Computed values

| Formula | Space group | System | Method | Result | lab value |
|---|---|---|---|---|---|
| orthorhombic CsPbBr2I | Amm2, orthorhombic | uniaxial [100] strain of -1.5% | PET-OMAD-S+D3(BJ) (machine-learned potential) | volume 41.2 Å³ per atom | - |
| orthorhombic ordered Ta0.25Nb0.75C | Pmm2, orthorhombic | (100) biaxial strain, ε = +2.4% | r2SCAN | DOS near EF (about ±0.4 eV) 0.221 states/eV per atom | - |
| orthorhombic ordered MoS1.5Se0.5 | Pmm2, orthorhombic | - | HSE06 | theoretical E_gap 1.25 eV | MoS1.5Se0.5 (alloy, P63/mmc): optical gap = 1.79 eV (1 layer, photoluminescence) |
| NaW7 | P-4m2 | -3% biaxial strain in the (110) plane | PBE | cell parameter a 5.093 Å; length of lattice vector c 4.987 Å; crystal density 16.85 g/cc; nearest-neighbor distance averaged over all atoms 2.583 Å; distance from sodium to the closest atom in its first coordination shell 2.493 Å; maximum first-shell bond length around sodium 3.173 Å | - |